{"formula": "Sn4Ge2Se3Te3", "sg": "P2/m", "case": "at 2 GPa", "xc": "GGA-PBEsol", "volume [Å³/atom]": 26}
{"formula": "CrTe4V", "sg": "Imma", "case": "under 2 GPa", "xc": "CHGNet 0.3.0 (machine-learned potential)", "volume [Å³/atom]": 25}
{"formula": "CrO6W", "case": "freestanding sheet", "xc": "GGA-PBE", "remark": "doubtful", "electron affinity [eV]": 6.9}
{"formula": "HfN3Ta2", "sg": "P-3m1", "xc": "MACE-MPA-0 (machine-learned potential)", "volume [Å³/atom]": 11}
{"formula": "CsHfI6Rb", "sg": "F-43m", "xc": "GGA-PBE", "formation energy [eV/atom]": -1.4}
{"formula": "Mn3Sn2V3", "sg": "Amm2", "case": "(001)-plane biaxial strain: -1.6%", "xc": "SevenNet-l3i5 (machine-learned potential)", "volume [Å³/atom]": 14}
{"formula": "HgK2Te4Ti", "sg": "I-42m", "case": "(001)-plane biaxial strain: -3%", "xc": "MACE-MPA-0+D3(BJ) (machine-learned potential)", "volume [Å³/atom]": 32}
{"formula": "Hf2TiVN4", "sg": "Cmmm", "xc": "GGA-PBEsol", "density of states within about 0.2 eV of the Fermi level [states/eV per atom]": 0.423, "spin polarisation near the Fermi level [%]": -7.20, "largest spin moment on one atom [μB]": 1.086}
{"formula": "GaO3Sc", "sg": "R32", "case": "under 16 GPa", "xc": "PET-OMAD-S (machine-learned potential)", "volume [Å³/atom]": 10}
{"formula": "Co2ZrSnH6", "sg": "Amm2", "case": "+1.6% biaxial strain in the (001) plane", "xc": "GGA-PBEsol", "volume [Å³/atom]": 9}
{"formula": "Ti4CN3", "sg": "Pmmm", "case": "+1.5% biaxial strain in the (001) plane", "xc": "MACE-MPA-0 (machine-learned potential)", "energy relative to the unstrained cell [meV/atom]": 7.967, "mean in-plane stress, positive in tension [GPa]": 8.597}
{"formula": "half-Heusler FeSbTa", "sg": "F-43m", "xc": "PBE0", "calculated band gap [eV]": 2.3, "observed": "band gap = 0.53 eV (room-temperature FTIR reflectance)"}
{"formula": "Sb2SeTe2", "case": "freestanding sheet, under an in-plane biaxial strain of +2.25%", "xc": "r²SCAN", "remark": "doubtful", "electron affinity [eV]": 4.9}
{"formula": "Al2Co", "sg": "P-3m1", "case": "under 4 GPa", "xc": "r²SCAN", "calculated band gap [eV]": 0.0}
{"formula": "Si6C4SnGe", "sg": "P1", "xc": "r²SCAN", "volume [Å³/atom]": 14}
{"formula": "Ni5Pt", "sg": "Cmmm", "case": "+2% strain applied along the [001] axis", "xc": "WC", "magnetic moment [μB/atom]": 0.6}